Crystal & Symmetry & System & Method & Calculated bandgap energy [eV] & experiment \\
\hline
C20H13Br2As & P-1, triclinic & - & HSE06+D3 & 3.97 & - \\
AlB2N3 & C2/m & at 1 GPa & DFT-LDA & 2.73 & - \\
Ga2AlN3 & F222 & - & HSE06 hybrid DFT & 3.78 & Ga2AlN3 (alloy, P63mc): band gap = 4.09 eV (film, photoluminescence peak) \\
GeC & P63/mmc, hexagonal & - & TASK & 0.99 & - \\
SbGaO3 & Pnma, orthorhombic & - & HSE06 hybrid DFT & 3.21 & - \\
delafossite LaCuO2 & - & -1.6% biaxial strain in the (10-10) plane & r2SCAN+D4 & 2.54 & - \\
Cu8SnGe & P422, tetragonal & +1% uniaxial strain along [110], other dimensions held & DFT (PBEsol) & 0.00 & - \\
SnPt4Se10 & C2/m, monoclinic & at 3 GPa & r2SCAN+D3(BJ) & 0.00 & - \\
LaZn3Al & I4mm, tetragonal & -0.8% uniaxial strain along [110] & WC & 0.00 & - \\
Ag2BiSbS2Cl4 & Amm2, orthorhombic & - & BEEF-vdW & 1.02 & - \\
Co2Au6Ni & Fmmm & - & DFT (PBEsol) & 0.00 & - \\
Cu2BiScSe4 & Fmm2, orthorhombic & - & DFT-LDA & 0.76 & - \\
HfFePtSi2 & I-4m2, tetragonal & on the lattice of HfFeNiSi2 & HSE06 hybrid DFT & 0.00 & - \\
La4Ni3PtO10 & P-1, triclinic & -3% biaxial strain in the (001) plane & HSEsol & 2.75 & - \\
RbAuF4 & P4/mmm, tetragonal & at 5 GPa & HSE06 hybrid DFT & 0.00 & - \\
GePBr & P63mc, hexagonal & at 1 GPa & rev-vdW-DF2 & 0.00 & - \\
C18H10Cl2 & P-1, triclinic & at 4 GPa & rVV10 & 0.80 & - \\
Cs2AlH4F & P4/mmm, tetragonal & - & mTASK & 6.06 & - \\
Rb8SeSTe2 & P2/m & - & r2SCAN50 & 4.63 & - \\
PtNi2Ge4 & R-3m, rhombohedral & -2.4% biaxial strain in the (0001) plane & HSE06 hybrid DFT & 0.00 & - \\
TiNAt & Pmmn, orthorhombic & on the lattice of HfNAt & HSE06+D3(BJ) & 0.25 & - \\
Cs2LiCrH6 & P-3m1, trigonal & spins ferromagnetic & ωB97X & 9.54 & - \\
Ag2GeS3 & Cc, monoclinic & +3% biaxial strain in the (001) plane & DFT (PBEsol) & 0.28 & unstrained Ag2GeS3 (Cmc21): band gap = 1.98 eV (optical absorption edge) \\
Ca5MgTe5S & Cm, monoclinic & - & DFT (PBEsol) & 1.42 & - \\